We ran GGA-PBEsol on Al<sub>4</sub>P<sub>3</sub>As [Cm] and found that its softest optical mode frequency at q = 0 (negative if unstable) is 86.52 cm-1 and its mean high-frequency relative permittivity is 8.600.
We ran PET-OMat-S (machine-learned potential) on TaSiCSn [Pmm2] (biaxial ε<sub>∥</sub> = -2.4%, (001) plane) and found that its mean atomic volume is 16.5 Å³ per atom.
We ran MACE-MPA-0 (machine-learned potential) on In<sub>2</sub>SiGeO<sub>7</sub> [Cm] (+1.6% uniaxial deformation along [001], cell otherwise fixed) and found that its strain energy is 1.980 meV atom⁻¹ and its uniaxial stress (tension positive) is 3.049 GPa.
When η-Hf<sub>3</sub>N<sub>2</sub> [R-3m] (biaxial ε<sub>∥</sub> = -2%, (0001) plane) is calculated with r²SCAN, the cell length a is 3.144 Å, the lattice constant c is 23.59 Å, the ρ<sub>calc</sub> is 13.90 g/cm3, the nearest-neighbor distance averaged over all atoms is 2.249 Å, the minimum first-shell coordination distance d<sub>min</sub> of N is 2.227 Å and the longest N–neighbour distance in the first coordination sphere is 2.283 Å. Experiment gives unstrained Hf3N2 (ε, R-3m) a = 3.206, c = 23.26 Å (X-ray powder diffraction).
We ran GGA-PBEsol on Na2Zn2CS [P4mm] and found that its harmonic mean of the directional hole effective masses is 0.858 m_e.
When yttrium tantalate [Cmmm] (constrained to the ScTaO<sub>4</sub> lattice) is calculated with GGA-PBE (remark: without LO-TO splitting), the highest phonon wavenumber at q = 0 (without LO–TO splitting) is 898 cm-1. Experiment gives unstrained YTaO4 (M fergusonite (monoclinic)) a highest zone-centre phonon of 825 cm⁻¹ (Raman-active modes only, Raman spectroscopy).
We ran MACE-MPA-0 (machine-learned potential) on Pb<sub>2</sub>BiTaO<sub>6</sub> [Fm-3m] (remark: without LO-TO splitting) and found that its highest phonon wavenumber at q = 0 (without LO–TO splitting) is 801 cm-1.
When YGa<sub>2</sub>Al<sub>3</sub>N<sub>6</sub> [Cm] is calculated with MACE-MPA-0 (machine-learned potential), the bulk modulus B<sub>0</sub> is 157 GPa.
We ran AM05 on Ag<sub>2</sub>ZnSiH<sub>8</sub> [P3m1] (constrained to the Ag<sub>2</sub>ZnGeH<sub>8</sub> lattice) and found that its mean density of states in a window of roughly ±0.4 eV centred on E<sub>F</sub> is 0.132 states/eV per atom.
We ran optB88-vdW on 1T-palladium diselenide [P-3m1] (pressure: 3 GPa) and found that its mean density of states in a window of roughly ±0.2 eV centred on E<sub>F</sub> is 0.440 states/eV per atom.
We ran PET-MAD-S 1.6 (machine-learned potential) on TaRe<sub>3</sub>S<sub>4</sub>Te<sub>4</sub> [R3m] and found that its softest optical mode frequency at q = 0 (negative if unstable) is 86.92 cm-1.
When wurtzite indium arsenide [P6<sub>3</sub>mc] is calculated with PW91 (remark: doubtful), the stiffness matrix element C44 is 20.36 GPa, the ν<sub>H</sub> is 0.288, the Vickers hardness (empirical model) is 3.609 GPa, the polycrystalline longitudinal sound velocity is 3.898 km/s, the aggregate shear-wave velocity V<sub>S</sub> is 2.126 km/s and the elastic Debye temperature θ<sub>D</sub> is 227.7 K. When InAs (F-43m) is measured, the Poisson's ratio is 0.28 (polycrystal), the longitudinal speed of sound is 4.28 km/s and the transverse speed of sound is 2.35 km/s. When InAs (sphalerite, F-43m) is measured, the Vickers hardness is 3.3 GPa. When InAs (zincblende, F-43m) is measured, the Debye temperature is 251 K (0 K, from elastic constants).
We ran MACE-MPA-0 (machine-learned potential) on Ni2Si5 [P4/mmm] and found that its Voigt–Reuss–Hill shear modulus is 54.14 GPa, its modulus of elasticity (Hill average) is 142.3 GPa, its stiffness matrix element C11 is 164.4 GPa, its stiffness matrix element C12 is 95.68 GPa, its stiffness matrix element C13 is 94.07 GPa and its stiffness matrix element C33 is 285.1 GPa.
When Pb<sub>3</sub>Se<sub>2</sub>Te [Immm] (uniaxial strain ε = -1.6% along [010]) is calculated with GFN1-xTB (tight binding), the strain energy is 6.892 meV atom⁻¹ and the uniaxial stress (tension positive) is -5.150 GPa.
When a sheet of In3GaSe3S (+1.5% biaxial strain in its plane) is calculated with r²SCAN (remark: doubtful), the harmonic mean of the directional hole effective masses is 3.520 m_e.
When HfZrGe<sub>2</sub>O<sub>8</sub> [C222] is calculated with GGA-PBE, the bulk modulus B<sub>0</sub> is 169 GPa.
We ran r²SCAN on HfWC [P3m1] and found that its mean density of states in a window of roughly ±0.2 eV centred on E<sub>F</sub> is 0.245 states/eV per atom and its mean magnitude of the group velocity on the Fermi surface is 2.345 10⁵ m/s.
We ran MACE-MPA-0 (machine-learned potential) on HfTi [C2] and found that its mean atomic volume is 19.7 Å³ per atom.
We ran GGA-PBE on Ho<sub>3</sub>CoGa<sub>3</sub> [Pnma] and found that its formation energy from the elements is -0.51 eV atom⁻¹.
We ran GGA-PBEsol on fluorite-type magnesium fluoride and found that its static dielectric constant κ is 9.5. In experiments on MgF2 (P42/mnm), the static permittivity is 5.5.
When CaMgF<sub>4</sub> [P4/mmm] is calculated with GGA-PBE, the mean atomic volume is 12.2 Å³ per atom.
We ran GGA-PBEsol on sinoite (disilicon dinitride oxide) (biaxial ε<sub>∥</sub> = +3%, (100) plane) and found that its cell length a is 8.800 Å, its cell length b is 5.687 Å, its lattice constant c is 5.014 Å, its ρ<sub>calc</sub> is 2.652 g/cm3, its nearest-neighbor distance averaged over all atoms is 1.678 Å and its minimum first-shell coordination distance d<sub>min</sub> of O is 1.631 Å. In the lab, Si2N2O (Cmc21) shows a = 8.871, b = 5.491, c = 4.85 Å (diffraction, on the paper's own axes). In the lab, unstrained Si2N2O (orthorhombic, Cmc21) shows a density of 2.81 g/cm³ (theoretical (full) density).
We ran GGA-PBEsol on SnSiGe<sub>2</sub> [I-42d] (-3% biaxial strain parallel to (001), zero out-of-plane strain) and found that its strain energy is 23.51 meV atom⁻¹ and its ⟨σ<sub>∥</sub>⟩ (tension positive) is -5.338 GPa.
We ran r²SCAN on a sheet of MoW<sub>3</sub>Se<sub>8</sub> and found that its electron affinity χ is 3.80 eV.